| Formula | Space group | System | Method | Volume [Å³ per atom] | measured |
|---|---|---|---|---|---|
| W2Ru3Pt3 | P-6m2 | - | DFT (PBEsol) | 14.4 | - |
| orthorhombic InS | Pnnm | (010) biaxial strain, ε = -1.5% | PET-MAD-S 1.6 (machine-learned potential) | 24.1 | unstrained InS (Pnnm): volume = 23.29 Å³/atom (diffraction) |
| monoclinic GeLi2S4Sn | Cm | - | SevenNet-l3i5 (machine-learned potential) | 22.4 | - |
| cubic PPdY | F-43m | - | rSCAN | 20.2 | - |
| cubic NaRhSnZr | F-43m | - | DFT (PBEsol) | 17.7 | - |
| tetragonal Au2HgSnTe4 | I-42m | - | DFT (PBEsol) | 32.5 | - |
| cubic Ba3BiO | Pm-3m | - | PET-OMAD-S (machine-learned potential) | 31.3 | - |
| AlGa3P2Sb2 | C2 | -1% biaxial strain in the (100) plane | DFT-LDA | 23.2 | - |